First-principles data

Within r2SCAN meta-GGA, Ag (elemental silver) (biaxially strained by -0.75% in the (001) plane) (remark: doubtful) is found to have a density of states within about 0.2 eV of the Fermi level of 0.258 states/eV per atom.

hexagonal TaSbS<sub>2</sub> (space group P-6m2) was studied in r2SCAN+SOC, where its density of states within about 0.2 eV of the Fermi level equals 0.251 states/eV per atom.

cubic ZrCu<sub>2</sub>Al (space group Fm-3m) (at the lattice parameters of ZrCu<sub>2</sub>In) was studied in DFT (PBEsol), where its density of states within about 0.2 eV of the Fermi level equals 0.340 states/eV per atom and its mean Fermi velocity equals 6.814 10⁵ m/s.

Within DFT (PBEsol), Al (aluminum) is found to have a density of states within about 0.2 eV of the Fermi level of 0.391 states/eV per atom, a mean Fermi velocity of 14.94 10⁵ m/s, a Drude plasma energy (mean over directions) of 12.45 eV and a resistivity times mean free path, ρλ (mean over directions) of 5.008 10⁻¹⁶ Ω m². As measured, it has a plasma energy of 15 eV and a product of resistivity and mean free path of 7.6 10⁻¹⁶ Ω m² (single crystal, by Fuchs' model, residual resistivity against thickness).

Hf2VN3 (space group P-3m1) was studied in DFT (PBEsol) (remark: doubtful), where its density of states within about 0.2 eV of the Fermi level equals 0.471 states/eV per atom, its shear modulus (Hill average) equals 172.2 GPa, its Young's modulus (Hill average) equals 431.7 GPa, its elastic constant C11 equals 500.8 GPa, its elastic constant C12 equals 158.1 GPa and its elastic constant C13 equals 210.4 GPa.

Ir (iridium) was studied in r2SCAN meta-GGA, where its density of states within about 0.2 eV of the Fermi level equals 0.867 states/eV per atom, its mean Fermi velocity equals 8.310 10⁵ m/s, its Drude plasma energy (mean over directions) equals 10.77 eV and its resistivity times mean free path, ρλ (mean over directions) equals 3.748 10⁻¹⁶ Ω m². In experiments on Ir (Fm-3m), the product of resistivity and mean free path is 3.8 10⁻¹⁶ Ω m² (film, 295 K, by Fuchs' model, Fuchs-Sondheimer fit of resistivity against thickness).

Within DFT (PBEsol), WC-type niobium mononitride (space group P-6m2) is found to have a density of states within about 0.2 eV of the Fermi level of 0.125 states/eV per atom, a shear modulus (Hill average) of 228.7 GPa, a Young's modulus (Hill average) of 560.0 GPa, an elastic constant C11 of 604.9 GPa, an elastic constant C12 of 221.6 GPa and an elastic constant C13 of 148.6 GPa. Experimentally, NbN (hexagonal epsilon-NbN, P63/mmc) has a shear modulus of 200.5 GPa (ceramic, 300 K, ultrasonic interferometry). Experimentally, NbN (hexagonal) has a Young's modulus of 480 GPa.

Within DFT (PBE), tetragonal LuCu<sub>2</sub>Si<sub>2</sub> (space group I4/mmm) (at the lattice parameters of CaCu<sub>2</sub>Si<sub>2</sub>) is found to have a density of states within about 0.2 eV of the Fermi level of 0.237 states/eV per atom.